First-principles data

Phosphorus at the silicon position in Y3Si2I in P-3m1, no. 164 (1 of 8 replaced) was studied in DFT (PBEsol), where its a equals 4.136 angstrom, its c equals 10.55 angstrom, its mean distance between the dopant and its 6 nearest neighbours equals 2.816 angstrom and its ΔV/V (per-atom volumes) equals -0.625 %. Titanium at the tantalum position in VTaC2 in P4/mmm, no. 123 (1 of 8 replaced) was studied in r2SCAN meta-GGA, where its a equals 3.060 angstrom, its c equals 4.315 angstrom, its mean distance between the dopant and its 6 nearest neighbours equals 2.140 angstrom and its ΔV/V (per-atom volumes) equals -0.743 %. Within r2SCAN meta-GGA, bromine at the sulfur position (site 2 of 2) in silver indium disulfide in Pna21, no. 33 (1 of 16 replaced) is found to have an a of 7.113 angstrom, a b-axis lattice constant of 8.337 angstrom, a c of 6.828 angstrom, a mean distance between the dopant and its 4 nearest neighbours of 2.900 angstrom and a ΔV/V (per-atom volumes) of 2.662 %. magnesium metasilicate in C2/m, no. 12 was studied in DFT (PBE), where its a equals 12.80 angstrom, its b-axis lattice constant equals 2.920 angstrom, its c equals 5.638 angstrom, its density ρ equals 3.211 g cm⁻³, its average nearest-neighbour interatomic distance equals 1.711 angstrom and its lattice parameter β (conventional cell) equals 100.0 deg. In the lab, MgSiO3 (enstatite, Pbca) shows a density of 3.2 g/cm³ (approximate value). ordered Sn0.5Ge0.25Si0.25 in P3m1, no. 156 (-0.75% biaxial strain in the (0001) plane) was studied in DFT (PBE), where its a equals 4.295 angstrom and its c equals 7.135 angstrom. Within DFT (PBEsol), TeSe in C2, no. 5 is found to have an a of 13.26 angstrom, a b-axis lattice constant of 4.143 angstrom, a c of 7.208 angstrom, a density ρ of 6.192 g cm⁻³, an average nearest-neighbour interatomic distance of 2.665 angstrom and a lattice parameter β (conventional cell) of 122.9 deg. Germanium at the phosphorus position (site 3 of 6) in In3Ga2AlP6 in P3m1, no. 156 (doped with 16.7% germanium) was studied in DFT (PBEsol), where its a equals 3.982 angstrom, its c equals 20.20 angstrom, its mean distance between the dopant and its 4 nearest neighbours equals 2.642 angstrom and its ΔV/V (per-atom volumes) equals 1.615 %. Within DFT (PBE), CoPtSi4 in C2/m, no. 12 is found to have an a of 6.757 angstrom, a b-axis lattice constant of 3.912 angstrom, a c of 6.945 angstrom, a density ρ of 7.001 g cm⁻³, an average nearest-neighbour interatomic distance of 2.340 angstrom and an average distance between Pt and its 8 nearest neighbours of 2.497 angstrom. Within DFT (PBE), CoRuAl2 in Fm-3m, no. 225 is found to have an a of 5.869 angstrom. Within PBE+D3(BJ), sulfur at the iodine position in lutetium oxide iodide in P4/nmm, no. 129 (1 of 8 replaced) is found to have an a of 3.837 angstrom, a c of 8.988 angstrom, a mean distance between the dopant and its 17 nearest neighbours of 3.607 angstrom and a ΔV/V (per-atom volumes) of -1.885 %. Within rev-vdW-DF2, antimony at the selenium position in ordered MoSe0.5Te1.5 in P3m1, no. 156 (1 of 4 replaced) is found to have an a of 3.501 angstrom, a c of 13.63 angstrom, a mean distance between the dopant and its 3 nearest neighbours of 2.738 angstrom and a ΔV/V (per-atom volumes) of 0.277 %. Within DFT (PBEsol), bismuth at the titanium position (site 1 of 2) in ordered Hf0.25Zr0.25Ti0.5S2 in Pm, no. 6 (1 of 4 replaced) is found to have an a of 6.465 angstrom, a b-axis lattice constant of 3.723 angstrom, a c of 10.01 angstrom, a mean distance between the dopant and its 7 nearest neighbours of 2.744 angstrom and a ΔV/V (per-atom volumes) of 4.692 %. InGa2Al2As5 in R3m was studied in DFT (PBEsol), where its a equals 4.076 angstrom, its c equals 49.99 angstrom, its density ρ equals 4.730 g cm⁻³, its average nearest-neighbour interatomic distance equals 2.475 angstrom and its separation of the closest pair of atoms equals 2.451 angstrom. CaGa2P2 in P63/mmc, no. 194 was studied in DFT (PBE), where its a equals 3.869 angstrom and its c equals 16.53 angstrom. Experimentally, CaGa2P2 (P63/mmc) has a = 3.824, c = 16.393 Å (hexagonal, single crystal, 200 K). Within DFT (PBE), SnSi3Ge4 in Amm2 is found to have an a of 4.064 angstrom, a b-axis lattice constant of 8.161 angstrom and a c of 11.53 angstrom. Within DFT (PBEsol), Sr2GaAl2Ge in Pmm2, no. 25 is found to have an a of 4.348 angstrom, a b-axis lattice constant of 4.703 angstrom and a c of 7.509 angstrom. ordered In0.5Ga0.5N in Pmc21, no. 26 was studied in DFT-LDA, where its a equals 3.310 angstrom, its b-axis lattice constant equals 5.795 angstrom, its c equals 5.408 angstrom, its density ρ equals 6.805 g cm⁻³, its average nearest-neighbour interatomic distance equals 1.982 angstrom and its average distance between Ga and its 4 nearest neighbours equals 1.946 angstrom. Indium at the silicon position in Mn2CdSi in P4/mmm, no. 123 (doped with 25% indium) was studied in DFT (PBEsol), where its a equals 2.820 angstrom, its c equals 7.081 angstrom, its mean distance between the dopant and its 12 nearest neighbours equals 2.686 angstrom and its ΔV/V (per-atom volumes) equals 5.223 %. Within DFT (PBE), PdBiSb in P-1 is found to have an a of 4.231 angstrom, a b-axis lattice constant of 5.586 angstrom, a c of 6.806 angstrom, a density ρ of 9.718 g cm⁻³, an average nearest-neighbour interatomic distance of 2.806 angstrom and a separation of the closest pair of atoms of 2.761 angstrom. ordered Hf0.5Ti0.5O2 in P21/m, no. 11 was studied in DFT (PBEsol), where its a equals 5.605 angstrom, its b-axis lattice constant equals 3.339 angstrom, its c equals 7.181 angstrom, its density ρ equals 7.634 g cm⁻³, its average nearest-neighbour interatomic distance equals 1.970 angstrom and its lattice parameter β (conventional cell) equals 110.0 deg. Experimentally, Hf0.5Ti0.5O2 (Pbcn) has a density of 7.21 g/cm³. Zinc at the gallium position in zinc-blende gallium(III) antimonide (1 of 16 replaced) was studied in r2SCAN meta-GGA, where its a equals 6.122 angstrom, its mean distance between the dopant and its 4 nearest neighbours equals 2.616 angstrom and its ΔV/V (per-atom volumes) equals -0.386 %. Within DFT (PBE), Ge substituting for Ga (site 2 of 4) in Ga7P6As in Cm (1 in 14) is found to have an a of 6.798 angstrom, a b-axis lattice constant of 27.51 angstrom, a c of 3.942 angstrom, a mean distance between the dopant and its 4 nearest neighbours of 2.437 angstrom and a ΔV/V (per-atom volumes) of 1.139 %. Within DFT (PBEsol), Al substituting for Zr in Zr2GeSiO8 in P-4m2 (1 in 4) is found to have an a of 5.827 angstrom, a c of 8.214 angstrom, a mean distance between the dopant and its 4 nearest neighbours of 1.736 angstrom and a ΔV/V (per-atom volumes) of -5.045 %. titanium trialuminide in C2/m, no. 12 was studied in DFT (PBE), where its a equals 5.510 angstrom, its b-axis lattice constant equals 5.511 angstrom and its c equals 8.785 angstrom. Within DFT (PBEsol), Al substituting for Ga in wurtzite GaN in P63mc (1 in 18) is found to have an a of 3.179 angstrom, a c of 5.178 angstrom, a mean distance between the dopant and its 4 nearest neighbours of 1.900 angstrom and a ΔV/V (per-atom volumes) of -0.402 %. HfNi2Sb in P63/mmc was studied in DFT (PBE), where its a equals 4.217 angstrom, its c equals 8.267 angstrom, its density ρ equals 10.89 g cm⁻³, its average nearest-neighbour interatomic distance equals 2.591 angstrom and its separation of the closest pair of atoms equals 2.529 angstrom. zirconium orthogermanate in Cmmm, no. 65 was studied in DFT (PBEsol), where its a equals 6.538 angstrom, its b-axis lattice constant equals 6.677 angstrom, its c equals 3.057 angstrom, its density ρ equals 5.670 g cm⁻³, its average nearest-neighbour interatomic distance equals 1.942 angstrom and its separation of the closest pair of atoms equals 1.892 angstrom. Within r2SCAN meta-GGA, h-zirconium ruthenium phosphide in P-62m, no. 189 is found to have an a of 6.449 angstrom and a c of 3.805 angstrom. In experiments on it, a = 6.459, c = 3.778 Å (Fe2P type, 298 K). Y2Sc3AlN6 in Cm was studied in DFT (PBEsol), where its a equals 10.63 angstrom, its b-axis lattice constant equals 3.200 angstrom, its c equals 9.344 angstrom, its density ρ equals 4.915 g cm⁻³, its average nearest-neighbour interatomic distance equals 2.154 angstrom and its lattice parameter β (conventional cell) equals 115.8 deg. Within DFT (PBEsol), RuCu2Al6 in P-3m1, no. 164 is found to have an a of 4.035 angstrom and a c of 10.24 angstrom. Within r2SCAN meta-GGA, selenium at the nitrogen position (next to 1 Al, 1 Ga and 2 In) in InGa2Al3N6 in Pm, no. 6 (1 of 12 replaced) is found to have an a of 5.666 angstrom, a b-axis lattice constant of 3.238 angstrom, a c of 8.045 angstrom, a mean distance between the dopant and its 4 nearest neighbours of 2.372 angstrom and a ΔV/V (per-atom volumes) of 6.818 %. BaFe2Se3 in Pnma, no. 62 was studied in DFT (PBEsol) (remark: not the ground state), where its a equals 11.60 angstrom, its b-axis lattice constant equals 5.253 angstrom, its c equals 8.938 angstrom, its density ρ equals 5.925 g cm⁻³, its average nearest-neighbour interatomic distance equals 2.507 angstrom and its separation of the closest pair of atoms equals 2.349 angstrom. Measurements on it find a = 11.94, b = 5.444, c = 9.174 Å (orthorhombic, double chains of edge-sharing FeSe4 tetrahedra, Pnma setting, powder XRD, on the paper's own axes).